Simulation summary

- Cu8 Si1 Zn2 (#12): r2SCAN cell volume per atom 11.8 Å3/atom
- Am1 O6 Ra2 Re1 (#225): r2SCAN cell volume per atom 15.8 Å3/atom
- Sr2In17 (R-3m): r2SCAN cell volume per atom 27.7 Å3/atom
- Al5 Ni2 Ti4 (#10): r2SCAN cell volume per atom 15.3 Å3/atom
- Np2 Pd1 Rb1 Se4 (#63): r²SCAN+rVV10 cell volume per atom 27.2 Å3/atom
- Al2(HPO3)3 (P63/m): r2SCAN cell volume per atom 11.2 Å3/atom; vs expt.: volume 11.14 Å³/atom (293 K, diffraction)
- As1 O4 Sb1 (#14): r2SCAN cell volume per atom 13.9 Å3/atom; vs expt.: As1 O4 Sb1 (P21/m): volume 14.65 Å³/atom (diffraction)
- Br9 Nb3 Rb2 (#12): r²SCAN+rVV10 cell volume per atom 30.0 Å3/atom